First-principles data

ZrSi2 (Fddd), (001) surface, 4.5 Å film / PET-OMAD-S (machine-learned potential) / surface energy: 1.7 J/m²
HfTa2C3 (P-3m1), (10-10) surface, 8.3 Å film / revPBE / density of states within about 0.2 eV of the Fermi level: 0.342 states/eV per atom
hexagonal tantalum disilicide, (0001) surface, slab thickness = 8.7 Å / DFT-PBEsol / surface energy: 2.6 J/m²
TiMoCo2Si2 (Pmc21), (010) surface, 13.8 Å film / DFT-PBEsol / surface energy: 3.1 J/m²
α-cristobalite silicon(IV) oxide, (001) surface, slab thickness = 5.3 Å / DFT-PBEsol / ionization potential: 7.8 eV [measured: SiO2 (amorphous): ionisation energy = 9.4 eV]
BaCr₂As₂ (#139), (101) surface, slab thickness = 11.5 Å / SevenNet-l3i5 (machine-learned potential) (remark: not the ground state) / surface energy: 0.8 J/m²
Sn₂Si₃GeN₈ (#6), Hf substitutional on Sn (Hf_Sn) (site 1 of 2), 1/4 substitution / DFT-r2SCAN (remark: doubtful) / substitution energy: -4.2 eV
Zr₄CN₃ (#12), (010) surface, slab thickness = 8.1 Å / DFT-r2SCAN / density of states within about 0.2 eV of the Fermi level: 0.395 states/eV per atom
palladium, neutral N interstitial defect (Nᵢ), 27-atom supercell / DFT-PBEsol (remark: doubtful) / density of states within about 0.4 eV of the Fermi level: 1.358 states/eV per atom
NiSi₃P₄ (#42), neutral Li interstitial defect (Liᵢ), biaxially strained by +0.75% in the (110) plane, supercell of 32 atoms, pure-element chemical potentials / LAK (remark: doubtful: it includes the strain energy of another functional's geometry) / formation energy: 1.0 eV
CsCl-type CsH (Pm-3m), (110) surface, 8.2 Å film / DFT-PBEsol / calculated smallest direct gap: 2.421 eV [measured: CsH (Fm-3m): band gap = 4.4 eV (at zero pressure)]
hafnium zirconate (#115), Bi substitutional on Hf (Bi_Hf), dopant: Bi, 12.5% / DFT-PBEsol / lattice constant a: 3.593 Å / lattice constant c: 5.205 Å / mean distance from the doped site to its 4 nearest neighbours: 2.190 Å / change in volume per atom: 1.598 %
NaMnF₄ (#14), (001) surface, slab thickness = 5.6 Å / DFT-PBE / mean distance to the nearest neighbour: 1.917 Å / distance between the film's outermost nuclei: 4.350 Å / shortest distance between two atoms: 1.822 Å
CdHgTe₂ (#156) / optB88-vdW (remark: doubtful: it includes the strain energy of another functional's geometry) / formation energy: -0.2 eV per atom
Ni2MgSn (Fm-3m), (110) surface, 6.5 Å film / DFT-r2SCAN / surface energy: 1.2 J/m²
CdCuF₄ (#140) / DFT-PBE / lattice constant a: 5.449 Å / lattice constant c: 10.42 Å / density: 5.410 g/cm³ / mean distance to the nearest neighbour: 1.997 Å / mean distance from Cd to its 8 nearest neighbours: 2.370 Å [measured: a = 5.328, c = 10.32 Å (293 K, diffraction)]